First-principles data

Mn$_{3}$Sn [P6$_{3}$/mmc], ferromagnetic; PBE; DOS within ~0.2 eV of E$_{F}$: 0.862 states/eV per atom; spin polarisation in the vicinity of the Fermi level: -1.16 %; largest on-site spin moment: 1.744 Bohr magnetons [measured: Mn3Sn (hexagonal, AB-stacked breathing kagome, P63/mmc): ordered moment 3 μB (for Mn, neutron diffraction)]
HfN$_{2}$Nb [I4$_{1}$/amd], lattice fixed to that of TiNbN$_{2}$; PBE; DOS within ~0.2 eV of E$_{F}$: 0.392 states/eV per atom
BaCuO$_{4}$Pb [I4mm], lattice fixed to that of SrCuPbO$_{4}$; r²SCAN; DOS within ~0.2 eV of E$_{F}$: 0.312 states/eV per atom
HfZr3C2N2 [Cm], +1.5% biaxial strain in the (100) plane; WC; DOS within ~0.2 eV of E$_{F}$: 0.266 states/eV per atom
O$_{3}$S$_{3}$Ti$_{2}$Y$_{2}$ [P$\bar{4}$m2]; PBEsol; DOS within ~0.2 eV of E$_{F}$: 0.559 states/eV per atom; spin polarisation in the vicinity of the Fermi level: -9.37 %; largest on-site spin moment: 0.202 Bohr magnetons
1T-palladium ditelluride, +2% equibiaxial strain in (0001); r²SCAN; DOS within ~0.2 eV of E$_{F}$: 0.487 states/eV per atom
BiNd$_{2}$O$_{2}$ [I4/mmm], +2% equibiaxial strain in (001); PBEsol; DOS within ~0.2 eV of E$_{F}$: 2.178 states/eV per atom; spin polarisation in the vicinity of the Fermi level: 92.97 %; largest on-site spin moment: 2.900 Bohr magnetons; strain energy E$_{s}$: 6.321 meV/atom; average in-plane stress (tensile positive): 2.575 GPa
NbSe2, sheet, +1.5% biaxial strain in its plane; LDA; DOS within ~0.2 eV of E$_{F}$: 0.887 states/eV per atom; strain energy E$_{s}$: 5.771 meV/atom; mean normal membrane stress (tension positive): 1.888 N/m